Calculated properties

Q: What does r2SCAN give for the (110) surface of TaFe2 [Fd-3m]?
A: The surface energy per unit area is 2.9 J/m².

Q: What does r2SCAN give for Cr₂GaGe [P4/mmm, tetragonal]?
A: The ρ is 6.68 g/cm^3, the energy relative to the most stable decomposition products is 94 meV/atom, the atomisation energy per atom is 3.41 eV/atom and the DOS at E_F is 0.55 per eV per atom.

Q: What does HSE06 give for Lu₂Cr₇N₉ [P-3m1, trigonal]?
A: The elastic modulus E at the HSE06 level is 455 GPa, the shear modulus μ is 190.6 GPa and the HSE06 bulk modulus is 249 GPa.

Q: What does r2SCAN give for Li₃La₃As₄(110) [I-43d, cubic]?
A: The surface energy per unit area is 0.5 J/m².

Q: What does PBEsol give for Ni₂Pd₆Te [C2/m, monoclinic]?
A: The B_0 is 173 GPa.

Q: What does PBEsol give for full-Heusler Ti₂FeAl [Fm-3m, cubic]?
A: The ΔH_f is -0.3 eV/atom.

Q: What does r2SCAN+rVV10 give for ZnAlPO [P1, triclinic]?
A: The atomic volume is 15 A^3/atom.

Task: estimate the r2SCAN result for CrRhSn₂ [P2₁, monoclinic].
Answer: maximum local magnetic moment 3.40 μ_B, saturation magnetisation μ_0M_s 0.00 T, spin polarization ratio at the Fermi energy (absolute value) 0.00 % and energetic preference for ferromagnetism over the lowest-lying alternative ordering -11 meV per magnetic atom

Q: What does PET-MAD, harmonic, on a structure that the potential relaxed and DFT didn't give for BaHfAg₄ [Pmma, orthorhombic]?
A: The lowest Γ-point optical phonon frequency from a machine-learned potential (negative if imaginary) is 3 cm^-1, the ω_max(Γ) (MLIP, no LO-TO splitting) is 163 cm^-1, the lowest cell-doubling zone-boundary phonon frequency (MLIP, imaginary modes shown as negative) is -10 cm^-1, the imaginary soft-mode frequency from an ML potential (most negative value, 0 if none) is -10 cm^-1 and the highest phonon frequency from a machine-learned interatomic potential is 175 cm^-1.

Q: What does r2SCAN+U give for BaTi2O4 [C2]?
A: The ΔH_f is -3.0 eV/atom.

Q: What does r2SCAN give for LaAgFe₂O₆ [R32, rhombohedral]?
A: The ρ is 6.86 g/cm^3, the energy relative to the most stable decomposition products is 49 meV/atom, the atomisation energy per atom is 5.13 eV/atom and the DOS at E_F is 0.17 per eV per atom.

Task: estimate the r2SCAN+rVV10 result for lithium indium telluride [Pna2₁, orthorhombic].
Answer: magnetic moment 0.0 μB/atom

Q: What does r2SCAN+rVV10 give for Nb2MoTe4 [P1]?
A: The atomic volume is 27 A^3/atom.

Q: What does r2SCAN give for NaMn₂P₂ [P-3m1, trigonal]?
A: The magnetic moment is 0.0 μB/atom.

Q: What does r2SCAN give for Cu3O4 [P21/c] (remark: the magnetic order is undecided)?
A: The magnetic moment is 0.1 μB/atom.

Task: estimate the r2SCAN+DMFT at 600 K with a fixed double counting result for CoPd2Se2 [Ibam] (double counting: fixed, bands: r2scan, kelvin: 600).
Answer: magnetic-ion character at the poorer band edge in DMFT, set to 0 if gapless or if a wide band determines the gap 0.00 %

Q: What does r2SCAN give for TiWS4 [P63/mmc]?
A: The ρ is 5.12 g/cm^3, the energy relative to the most stable decomposition products is 37 meV/atom, the atomisation energy per atom is 5.24 eV/atom and the DOS at E_F is 0.14 per eV per atom.

Task: estimate the r2SCAN+rVV10 result for AlCrO₄F [P4/n, tetragonal].
Answer: atomic volume 11 A^3/atom

Q: What does PBEsol+DMFT at 600 K with a fixed double counting, paramagnetic give for Co₂GaGe [P-6m2, hexagonal] (double counting: fixed, bands: pbesol, kelvin: 600)?
A: The charge gap of the paramagnetic DMFT solution is 0.0 eV, the m*/m_band (DMFT) is 1.80, the γ_DMFT per f.u. is 26.8 mJ/(mol K²), the DMFT persistent local moment is 0.40 μ_B and the max. local √⟨m_z²⟩ (DMFT) is 1.42 μ_B.

Q: What does r2SCAN+U give for manganese(II) sulfate [Cmcm, orthorhombic]?
A: The ρ is 3.44 g/cm^3 and the energy relative to the most stable decomposition products is -140 meV/atom.
Experiment gives it a density of 3.47 g/cm³ (α, X-ray density, from lattice constants).

Task: estimate the r2SCAN+rVV10 result for BF3 [P41212].
Answer: ρ 2.23 g/cm^3, energy relative to the most stable decomposition products -1084 meV/atom and atomisation energy per atom 5.21 eV/atom
When BF3 (phase not stated) is measured, the density is 1.87 g/cm³ (143 K, solid, relative density).

Task: estimate the r2SCAN+rVV10 result for TiP₃N₆ [C2/c, monoclinic].
Answer: ρ 3.57 g/cm^3, energy relative to the most stable decomposition products 91 meV/atom and atomisation energy per atom 5.15 eV/atom

Task: estimate the r2SCAN+U result for hexagonal cerium sesquioxide.
Answer: atomic volume 16 A^3/atom
In the lab, Ce2O3 (P321) shows a volume of 15.80 Å³/atom (diffraction).

Task: estimate the r2SCAN+rVV10 result for Au₂SnO₄ [P2/m, monoclinic].
Answer: ΔH_f -0.8 eV/atom